Crystal & Symmetry & experiment & Method & Result \\
\hline
MnTaAs2F & Ima2, no. 46 & - & r2SCAN+rVV10 & enthalpy of formation -0.98 eV atom⁻¹ \\
AuScO2 & P63/mmc & - & r2SCAN+rVV10 & ρ 8.33 g/cm³; cohesive energy per atom 5.89 eV atom⁻¹ \\
Pt2Cs2B & I4/mmm, no. 139 & - & r2SCAN & average volume per atom 38.2 Å^3/atom \\
CdAuLu & P-62m, no. 189 & - & r2SCAN & net magnetization 0.00 μ_B/atom \\
inverse perovskite Ba3SiO & - & - & HSE06 & calculated E_g (direct) 0.66 eV \\
PtNiAs & P-62m, no. 189 & - & r2SCAN & enthalpy of formation -0.07 eV atom⁻¹ \\
SnBaLi2 & Fm-3m, no. 225 & - & r2SCAN & enthalpy of formation -0.52 eV atom⁻¹ \\
cubic CdCsCl3 & Pm-3m, no. 221 & CdCsCl3 (P63/mmc): optical gap 4.75 eV (optical absorption) & HSE06 & calculated E_g (direct) 3.72 eV \\
Hg3C2H2 & I213 & - & r2SCAN+rVV10 & average volume per atom 43.8 Å^3/atom \\
L21 InAg2Dy & - & - & PBE & ρ 9.55 g/cm³; signed distance to the hull of all other phases (positive above) -38 meV/atom; DOS at E_F 0.36 per eV per atom \\
Sn4Au3Li & P6_3mc, no. 186 & - & PBE & net magnetization 0.00 μ_B/atom \\
ScY2O3Cl3 & Cmme, no. 67 & - & HSE06 & calculated E_g (direct) 5.68 eV \\